{"formula": "SnSi11", "sg": "C222", "case": "at 12 GPa", "xc": "r2SCAN meta-GGA", "average volume per atom [Å^3/atom]": 15}
{"formula": "AlIr₂Ti", "sg": "No. 123", "xc": "DFT-LDA", "average volume per atom [Å^3/atom]": 14}
{"formula": "CuAu-ordered Ga₂SbAs", "case": "under biaxial strain of -1.6% in the (110) plane", "xc": "MACE-MPA-0 (machine-learned potential)", "average volume per atom [Å^3/atom]": 26}
{"formula": "Sn3Nb3C4Ge2", "sg": "P3m1", "xc": "DFT-LDA", "average volume per atom [Å^3/atom]": 18}
{"formula": "L21 SnCuRh₂", "case": "under biaxial strain of +3.6% in the (001) plane", "xc": "MACE-MPA-0 (machine-learned potential)", "average volume per atom [Å^3/atom]": 15, "measured": "unstrained SnCuRh2 (Fm-3m): volume 14.51 Å³/atom (diffraction)"}
{"formula": "Ga₅P₄As", "sg": "No. 8", "xc": "DFT (PBEsol)", "average volume per atom [Å^3/atom]": 21}
{"formula": "Hf₃Si₃N₈", "sg": "No. 5", "xc": "MACE-MPA-0 (machine-learned potential)", "average volume per atom [Å^3/atom]": 12}
{"formula": "GeSi₇", "sg": "No. 146", "case": "under biaxial strain of +1.6% in the (0001) plane", "xc": "DFT (PBEsol)", "average volume per atom [Å^3/atom]": 19}
{"formula": "anti-CdI2-type Ti₂O", "sg": "No. 164", "xc": "RPBE", "average volume per atom [Å^3/atom]": 13}
{"formula": "La7Ni4B9", "sg": "C2/m", "xc": "DFT (PBE)", "average volume per atom [Å^3/atom]": 19}
{"formula": "Sr2ZrTiO6", "sg": "Fm-3m", "xc": "LAK", "average volume per atom [Å^3/atom]": 13}
{"formula": "PdPt", "sg": "No. 221", "xc": "SevenNet-l3i5 (machine-learned potential)", "average volume per atom [Å^3/atom]": 16}